Simulation summary

Crystal  Symmetry  Case  Method  Result  experimental value
LaCrGe3  P63/mmc, no. 194  +1.5% [11-20] uniaxial strain  DFT (PBE)  density of states within about 0.2 eV of the Fermi level 0.386 states/eV per atom; spin polarisation near the Fermi level -40.78 %; largest spin moment on one atom 1.575 μB; energy relative to the unstrained cell 2.138 meV/atom; uniaxial stress, positive in tension 2.521 GPa  unstrained LaCrGe3 (hexagonal BaNiO3-type, P63/mmc): ordered moment 1.22 μB (for Cr, neutron diffraction)
CdCo2SiO5  P4/nmm, no. 129  -  PBE+U  energy of formation -1.9 eV per atom  -